Computed values

In₃S₄ [Fd3̄m, #227], -1% biaxial strain in the (001) plane | SevenNet-0 (machine-learned potential) | E(ε) − E(0) 0.317 meV per atom | average in-plane stress (tensile positive) -0.208 GPa
SrMnF₆ [P312, #149] | GGA-PBEsol | volume per atom 15 A^3/atom
MnCrF5 [C2/c] | HSE06 hybrid DFT | lattice parameter a 8.647 Å | lattice constant b 6.331 Å | c 7.417 Å | calculated density 3.658 g/cm3 | average nearest-neighbor distance 1.921 Å | lattice angle β of the conventional cell 115.5 degrees [measured: a = 8.586, b = 6.291, c = 7.381 Å (structure determination, on the paper's own axes); MnCrF5 (orthorhombic): density 3.73 g/cm³ (X-ray density)]
CoAg₆Al [P4/mmm, #123], on the lattice of CoPt6Al | GGA-PBEsol | calculated VBM–CBM gap 0.0 eV
Zn₂MnPN₄ [Amm2, #38] | r2SCAN meta-GGA | Debye temperature (elastic) 634.5 K
phenanthrene (C₁₄H₁₀), at 1 GPa | PBEsol+D3(BJ) | hole effective mass (harmonic mean over directions) 2.022 mₑ
carbon dioxide phase I | HSE06+D3 | conduction-band effective mass 0.71 mₑ
Cd3Se2Te [P31m] | GGA-PBEsol | volume per atom 30 A^3/atom
MnAu5 [Pmmn] | BEEF-vdW | electronic density of states near the Fermi level (within about 0.4 eV) 0.378 states/eV per atom | spin polarization ratio near the Fermi energy -31.83 % | maximum local spin moment 4.021 Bohr magnetons
Cr₅Ir [P4/mmm, #123], -2% biaxial strain in the (100) plane | r2SCAN meta-GGA (remark: doubtful) | c 8.872 Å | calculated density 9.710 g/cm3 | average nearest-neighbor distance 2.534 Å | minimum first-shell coordination distance d_min of Ir 2.623 Å | longest Ir bond length in the first coordination shell 3.003 Å | strain perpendicular to the (100) plane 1.395 %
CrSiO₃ [Pmma, #51] | r²SCAN+rVV10 (remark: not the ground state) | maximum local spin moment 3.690 Bohr magnetons
V2CrMn [Fm-3m] | r2SCAN meta-GGA | formation energy from the elements -0.1 eV/atom
Au₃In₂ [P3̄m1, #164], +1.6% biaxial strain in the (10-10) plane, other dimensions held | r2SCAN meta-GGA | average nearest-neighbor distance 2.805 Å | minimum first-shell coordination distance d_min of Au 2.778 Å | longest Au bond length in the first coordination shell 3.008 Å
Sr₃Ga₂As₄ [C2/c, #15], +1.6% biaxial strain in the (100) plane | PET-OMAD-S+D3(BJ) (machine-learned potential) | E(ε) − E(0) 3.951 meV per atom | average in-plane stress (tensile positive) 1.509 GPa
K2NiF4-type barium orthostannate | DD-RSH-CAM | calculated VBM–CBM gap 5.6 eV
cubic CaVO3 [Pm-3m] | MACE-MPA-0 (machine-learned potential) | volume per atom 11 A^3/atom
LaAu [Pm3̄m, #221] | r2SCAN meta-GGA | longitudinal wave velocity of the polycrystalline aggregate 3.071 km s⁻¹ | aggregate shear-wave velocity VS 1.365 km s⁻¹ | Debye temperature (elastic) 153.3 K
SrAg₂Al₂ [P4/nmm, #129] | HSE06 hybrid DFT | volume per atom 22 A^3/atom
NbCo2 [P63/mmc] | WC | total magnetic moment per atom 0.2 μB per atom
V₄ZrS₁₀ [P3̄m1, #164] | HSE06 hybrid DFT (remark: doubtful: it includes the strain energy of another functional's geometry) | formation energy from the elements -1.1 eV/atom
PtTe [P4₂/m, #84] | AM05 | electronic density of states near the Fermi level (within about 0.4 eV) 0.278 states/eV per atom
A15 V₃Sn, -0.5% biaxial strain in the (111) plane | HSE12s | electronic density of states near the Fermi level (within about 0.2 eV) 0.792 states/eV per atom | E(ε) − E(0) -0.111 meV per atom | average in-plane stress (tensile positive) 0.110 GPa
potassium hydroxide [R3m, #160] | GGA-PBEsol (remark: doubtful) | c 8.429 Å
MnRh₂In [P4/mmm, #123], +1% biaxial strain in the (001) plane | r2SCAN meta-GGA | volume per atom 15 A^3/atom
Sr3GeS [Pm-3m] | BEEF-vdW | Voigt–Reuss–Hill shear modulus 19.98 GPa | Young's modulus (Voigt–Reuss–Hill average) 48.81 GPa | C11 77.96 GPa | C12 4.89 GPa | C44 13.01 GPa | Poisson's ratio from the Hill-averaged bulk and shear moduli 0.222
PbSnMgTe₃ [C2/m, #12], C2 order with 57% unlike pairs | MACE-MPA-0 (machine-learned potential) (remark: doubtful: a label or description may not fit the structure that was computed) | total energy with respect to the Imm2-ordered phase -5.316 meV per atom
C₆H₆IN [P2₁/m, #11] | HSE06+D3 | calculated VBM–CBM gap 4.7 eV
Mg₂Lu₂Pt₃ [R3̄m, #166] | GGA-PBEsol | formation energy from the elements -1.0 eV/atom
MgZn₃STe₃ [Amm2, #38], +1% uniaxial strain along [100] | HSE06 hybrid DFT | calculated VBM–CBM gap 1.4 eV
C₈H₈I₄ [P2₁/c, #14], +1% uniaxial strain along [010] | HSE06+D3(BJ) | volume per atom 15 A^3/atom
Cs₂TlInCl₆ [P4/mmm, #123] | r2SCAN meta-GGA | volume per atom 33 A^3/atom
PbMoO4 [I41/amd] | GGA-PBEsol | volume per atom 17 A^3/atom [measured: PbMoO4 (I41/a): volume 14.88 Å³/atom (diffraction)]